Within PBE+D3(BJ), orthorhombic LiAuClI (Pmm2) is found to have an effective mass of electrons of 0.28 m0.

Within DFT-PBEsol, orthorhombic Ni5AuZn6 (Pmmm) ([100] axis strained uniaxially by -0.5%) is found to have a DOS within ~0.4 eV of EF of 0.346 states/eV per atom, an energy difference ΔE with respect to the unstrained lattice of 0.148 meV atom⁻¹ and a uniaxial tensile stress (negative in compression) of -0.422 GPa.

cubic perovskite SrZrO3 was studied in DFT-PBE (remark: without LO-TO splitting), where its highest phonon wavenumber at q = 0 (without LO–TO splitting) equals 539 cm-1.

Within PBE+D3(BJ), monoclinic ordered ZnS0.75Te0.25 (Cm) is found to have a polycrystalline shear modulus in the Voigt-Reuss-Hill approximation of 25.02 GPa and a polycrystalline Young's modulus (Hill) of 66.41 GPa.

Within LAK, rhombohedral CdHgAsI (R3m) (remark: doubtful: so small a gap may close between the k-points) is found to have a calculated E_gap of 0.05 eV.

Within DFT-PBEsol, monoclinic AlGa3Sb3As (Cm) is found to have a calculated E_gap of 0.00 eV.

tetragonal W8CoPtSi2 (P422) was studied in SevenNet-0 (machine-learned potential), where its volume per atom equals 14.9 A^3/atom.

Within PET-OMAD-S (machine-learned potential), tetragonal BaGa2 (P4/nmm) is found to have a ΔHf of -0.46 eV/atom.

Within SevenNet-0+D3(BJ) (machine-learned potential), monoclinic HfPtSe4 (P2/m) (under biaxial strain of -1.2% in the (100) plane) is found to have an energy difference ΔE with respect to the unstrained lattice of 1.576 meV atom⁻¹ and a mean in-plane normal stress in the tension-positive convention of -0.957 GPa.

Within DFT-r2SCAN, GeSe (Ibam) (at 2 GPa) is found to have a volume per atom of 23.2 A^3/atom. In the lab, GeSe (Pnma) at ambient pressure shows a volume of 22.91 Å³/atom (diffraction).

NiAs-type NiBi (P63/mmc) was studied in DFT-PBE, where its frequency of the lowest Γ-point optical mode (negative values denote imaginary frequencies) equals 89.32 cm-1.

Within DFT-PBEsol, hexagonal TiSiC2 (P63mc) (remark: doubtful) is found to have a hole effective mass mh* harmonically averaged over directions of 1.559 m0.

monoclinic Hf3NiSi4 (Pm) (at a pressure of 7.5 GPa) was studied in DFT (LDA), where its calculated E_gap equals 0.00 eV.

Within revTPSS, tetragonal ZrMoN2 (P4/mmm) is found to have a volume per atom of 11.1 A^3/atom.

Within DFT-PBEsol, rhombohedral Ca3AsPO8 (R3m) is found to have an effective mass of electrons of 0.50 m0.

Within DFT (LDA), FeS (P4/nmm) (+1.6% biaxial strain in the (001) plane, other dimensions held) (remark: doubtful: differences from other cells or methods may come from unequal k-meshes, smearings or other settings) is found to have a frequency of the lowest Γ-point optical mode (negative values denote imaginary frequencies) of 256.8 cm-1.

Within DFT-PBEsol, Pd2GeSi (Pmn21) (-3% biaxial strain in the (010) plane, other dimensions held) is found to have a DOS within ~0.2 eV of EF of 0.227 states/eV per atom, an energy difference ΔE with respect to the unstrained lattice of 32.92 meV atom⁻¹ and a mean in-plane normal stress in the tension-positive convention of -12.38 GPa.

KLa2TaO6 (P21/c) was studied in MACE-MPA-0 (machine-learned potential) (remark: doubtful), where its volume per atom equals 16.6 A^3/atom.

Within DFT-PBEsol, tetragonal NaAgHgTe2 (P-4m2) (remark: doubtful) is found to have an elastic stiffness coefficient c44 of 13.67 GPa, a ν (Hill average) of 0.354, an aggregate compressional wave velocity VP of 2.903 km/s, a vt (polycrystal) of 1.379 km/s and a Debye temperature derived from elastic moduli of 149.3 K.

InAlNSb (P3m1) was studied in DFT-PBEsol, where its DOS within ~0.2 eV of EF equals 0.240 states/eV per atom.

Within Buckingham (force field), TiO2-II (Pbcn) (under biaxial strain of +0.75% in the (100) plane) is found to have an energy difference ΔE with respect to the unstrained lattice of 0.884 meV atom⁻¹ and a mean in-plane normal stress in the tension-positive convention of 1.876 GPa.

Within DFT-HSE06, trigonal K2Al2SSe3 (P3m1) (constrained to the Tl2Al2SSe3 lattice) is found to have a calculated E_gap of 0.73 eV.

Within PET-OMat-S (machine-learned potential), hexagonal NbW2C3 (P-6m2) (33% unlike-species pairs, P3m1 ordering) is found to have a polycrystalline shear modulus in the Voigt-Reuss-Hill approximation of 74.38 GPa, a polycrystalline Young's modulus (Hill) of 203.5 GPa and a ν (Hill average) of 0.368.

KNaI2 (R-3m) (+3% biaxial strain in the (0001) plane) was studied in DFT-PBEsol, where its energy difference ΔE with respect to the unstrained lattice equals 3.640 meV atom⁻¹ and its mean in-plane normal stress in the tension-positive convention equals 0.547 GPa.